DFT results

trigonal AlB5N6 (P3m1), pressure: 5 GPa by GFN1-xTB (tight binding) → calculated smallest direct gap 0.924 eV
TaNb (Fd-3m) by RPA@r2SCAN (remark: doubtful: it includes the strain energy of another functional's geometry) → energy of formation 0.0 eV per atom
RbLiZnS2 (C2/c), +4.5% biaxial strain in the (100) plane by r2SCAN → longest distance from Zn to its first shell of neighbours 2.395 Å, strain normal to the (100) plane -4.639 %
orthorhombic La2Se (Cmc21) by PBEsol → volume 33 Å³ per atom
tetragonal LaNiSi (I41md) by r2SCAN → energy of formation -0.7 eV per atom
rhombohedral caesium dichlorobromide (R-3m) by PET-MAD-S 1.6 (machine-learned potential) → energy of formation -1.3 eV per atom
rhombohedral LiScAlBiO6 (R3), +1.5% uniaxial deformation along [1-100] by r2SCAN → lowest optical phonon at the zone centre (negative if imaginary) 171.7 cm⁻¹, mean electronic relative permittivity 4.614, long-wavelength refractive index (mean over directions) 2.148
triclinic CuC2NH2Br (P-1), biaxially strained by +2.4% in the (010) plane by DSH+SOC → calculated smallest direct gap 3.910 eV
hexagonal HfTaCSb (P63mc) by PET-OMat-S (machine-learned potential) → volume 17 Å³ per atom
trigonal CaLa2Se3 (P-3m1) by PET-OMat-S (machine-learned potential) → bulk modulus 58 GPa
monoclinic Mg6Ga3Si2Ge (C2) by AM05 → density of states within about 0.4 eV of the Fermi level 0.235 states/eV per atom
trigonal NaIrS2 (P3m1) by TASK → calculated band gap 1.9 eV
tetragonal Y3Sc2AlN6 (P4/mmm) by PET-MAD-S 1.6 (machine-learned potential) (remark: without LO-TO splitting) → top optical phonon 769 cm⁻¹
monoclinic MgHg2S3 (Cc) by r2SCAN → energy of formation -0.7 eV per atom
cubic AgCr4NiS8 (F-43m) by PET-OMat-S (machine-learned potential) → volume 18 Å³ per atom
KNaMg2As2 (P4mm) by LDA → elastic constant C33 53.18 GPa, elastic constant C44 9.14 GPa, Poisson's ratio (Hill average) 0.294, longitudinal speed of sound in a polycrystal 4.363 km/s, transverse speed of sound in a polycrystal 2.358 km/s, elastic Debye temperature 272.7 K
monoclinic CsLiO2Cl (Cm) by SevenNet-0 (machine-learned potential) → bulk modulus 15 GPa
cubic NbMo3 (Fm-3m) by r2SCAN → lowest optical phonon at the zone centre (negative if imaginary) 217.3 cm⁻¹
rhombohedral PbMoF6 (R-3) by vdW-DF (remark: doubtful: it relaxed to a cell whose proportions differ from the given one's by over 8%) → energy of formation -2.7 eV per atom
hexagonal W2AlC (P63/mmc) by TM → density of states within about 0.2 eV of the Fermi level 0.661 states/eV per atom
orthorhombic NbRuIrCo (Pmmm) by SCAN (remark: doubtful: it includes the strain energy of another functional's geometry) → energy of formation -0.4 eV per atom
NbTiGe2 (P2/m) by PBEsol → energy of formation -0.4 eV per atom
orthorhombic Ga2AlSb2As (Imm2) by PBEsol → volume 27 Å³ per atom
tetragonal BeAg2TiSe4 (I-4) by SCAN+rVV10 → mean electron mass 1.07 electron masses
monoclinic lithium platinate (C2/m), +1.5% uniaxial deformation along [100] by PBEsol → lowest optical phonon at the zone centre (negative if imaginary) 122.8 cm⁻¹, mean electronic relative permittivity 5.492, long-wavelength refractive index (mean over directions) 2.343
trigonal NaTl2GaF6 (P-3m1) by PBEsol → shear modulus (Hill average) 7.96 GPa, Young's modulus (Hill average) 19.56 GPa, elastic constant C11 24.04 GPa, elastic constant C12 9.95 GPa, elastic constant C13 -0.73 GPa
tetragonal Ti2CN (I41/amd) by HISS → density of states within about 0.2 eV of the Fermi level 0.222 states/eV per atom
orthorhombic MgZn5Te6 (Pmm2) by r2SCAN → energy of formation -0.6 eV per atom
orthorhombic LuAu4In (Cmmm) by BLYP → volume 21 Å³ per atom
FrCs2I3Cl6 (C2/m) by HSE06 → volume 38 Å³ per atom
cubic ordered Mg0.25Zn0.75Te (P-43m), biaxially strained by -1.5% in the (110) plane by DD-RSH-CAM → calculated smallest direct gap 2.706 eV [measured: unstrained Mg0.25Zn0.75Te (alloy, F-43m): band gap = 2.4 eV (UV-vis-NIR transmittance)]
cubic ordered Hf0.25Zr0.75Zn (Im-3m) by SCAN → density of states within about 0.2 eV of the Fermi level 0.243 states/eV per atom